{"compound": "CdZn3S4", "space_group": "Cm", "system": "(010) surface, 3.9 Å film", "method": "DFT (LDA)", "electron affinity [eV]": 3.52}
{"compound": "wurtzite-derived ZnSiN2", "system": "germanium on the nitrogen site (site 2 of 2), substitution level 1/16", "method": "DFT (PBEsol)", "theoretical widest gap near the Fermi level [eV]": 1.264, "theoretical gap between filled and empty levels [eV]": 0.100}
{"compound": "(001)-oriented WTa2Ge3Si3 surface", "space_group": "C2", "system": "13.2 Å thick film", "method": "hybrid DFT (HSE06)", "remark": "doubtful: it includes the strain energy of another functional's geometry", "surface energy [J/m2]": 2.08}
{"compound": "In3Zn8Ca3", "space_group": "C2/m", "method": "optB86b-vdW", "density of states within about 0.4 eV of the Fermi level [states/eV per atom]": 0.391}
{"compound": "Rb2AgCl7", "space_group": "C2/m", "method": "hybrid DFT (HSE06)", "theoretical widest gap near the Fermi level [eV]": 1.856, "theoretical gap between filled and empty levels [eV]": 1.641}
{"compound": "In2PAs", "space_group": "Cm", "method": "hybrid DFT (HSE06)", "theoretical widest gap near the Fermi level [eV]": 0.837, "theoretical gap between filled and empty levels [eV]": 0.837}
{"compound": "RuNb2", "space_group": "P-3m1", "system": "neutral niobium-site vacancy (next to 2 Nb and 6 Ru), 54-atom cell, Ru-rich growth conditions", "method": "DFT (r2SCAN)", "formation energy [eV]": 2.63}
{"compound": "AlIn2BAs4", "space_group": "Amm2", "system": "silicon on the boron site, substitution level 1/4", "method": "DFT (r2SCAN)", "remark": "doubtful: the moment doesn't fit the electron count, so bands are partly filled on this k-mesh", "net spin moment of the cell [μB]": 0.629, "largest spin moment on one atom [μB]": 0.082}
{"compound": "rhombohedral BiBaO3", "method": "DFT (PBEsol)", "volume [Å³/atom]": 16.4, "measured": "volume 16.58 Å³/atom (diffraction)"}
{"compound": "SnNbTi2", "space_group": "P4/mmm", "system": "neutral antisite titanium on the tin sublattice, 32-atom supercell, referenced to the pure elements", "method": "hybrid DFT (HSE06)", "remark": "doubtful: it includes the strain energy of another functional's geometry", "formation energy [eV]": 1.91}
{"compound": "Sn2CdZnCu4S8", "space_group": "C2", "method": "DFT (PBEsol)", "energy of mixing from Cu2ZnSnS4 and Cu2CdSnS4 in the I-4 structure [meV/atom]": 3.834}
{"compound": "NiCoFeMn", "space_group": "P3m1", "method": "BEEF-vdW", "remark": "doubtful: it includes the strain energy of another functional's geometry", "formation energy [eV/atom]": 0.11}
{"compound": "ordered Sr0.5Ca0.5I2", "space_group": "P2/m", "system": "two-dimensional crystal, 2L", "method": "rVV10", "electron affinity [eV]": 3.12}
{"compound": "HfTi2Sb", "space_group": "Cmcm", "method": "PET-MAD-S 1.6 (machine-learned potential)", "shear modulus (Hill average) [GPa]": 36.99, "Young's modulus (Hill average) [GPa]": 99.47, "Poisson's ratio (Hill average)": 0.344, "longitudinal speed of sound in a polycrystal [km/s]": 4.305, "transverse speed of sound in a polycrystal [km/s]": 2.097, "elastic Debye temperature [K]": 260.4}
{"compound": "RhVSb", "space_group": "F-43m", "method": "DFT (r2SCAN)", "density of states within about 0.4 eV of the Fermi level [states/eV per atom]": 0.710, "spin polarisation near the Fermi level [%]": 92.81, "largest spin moment on one atom [μB]": 1.266}
{"compound": "Y3CeS6", "space_group": "P21/m", "method": "DFT (PBEsol)", "lattice constant a [Å]": 10.92, "lattice constant b [Å]": 3.921, "lattice constant c [Å]": 11.21, "density [g/cm³]": 4.376, "mean distance to the nearest neighbour [Å]": 2.709, "β of the conventional cell [°]": 108.6}
{"compound": "MgPtNiAl", "space_group": "F-43m", "method": "SevenNet-0 (machine-learned potential)", "bulk modulus [GPa]": 140}
{"compound": "trirutile Bi2MgO6", "method": "PBEsol+D3(BJ)", "volume [Å³/atom]": 13.0}
{"compound": "Zr2Nb2CN3", "space_group": "R3m", "system": "(11-20) surface, 6.4 Å film", "method": "DFT (r2SCAN)", "surface energy [J/m2]": 2.76}
{"compound": "(100)-oriented ordered CdSe0.5Te0.5 surface", "space_group": "P4/nmm", "system": "6.3 Å thick film", "method": "DFT (r2SCAN)", "density of states within about 0.2 eV of the Fermi level [states/eV per atom]": 0.293}
{"compound": "Zn6CdO7", "space_group": "Imm2", "system": "neutral oxygen-site vacancy (site 3 of 4), 28-atom supercell, referenced to the pure elements", "method": "MACE-MPA-0+D3(BJ) (machine-learned potential)", "formation energy [eV]": 3.81}
{"compound": "PdYAs", "space_group": "Pnma", "method": "hybrid DFT (HSE06)", "remark": "doubtful: it includes the strain energy of another functional's geometry", "formation energy [eV/atom]": -1.46}
{"compound": "(100)-oriented La2Mg5Ca surface", "space_group": "I4/mmm", "system": "5.0 Å thick film", "method": "hybrid DFT (HSE06)", "remark": "doubtful: it includes the strain energy of another functional's geometry", "surface energy [J/m2]": 0.66}
{"compound": "Al2AgLiS4", "space_group": "I-4", "system": "antimony on the sulfur site, substitution level 1/16", "method": "DFT (r2SCAN)", "net spin moment of the cell [μB]": 1, "largest spin moment on one atom [μB]": 0.290}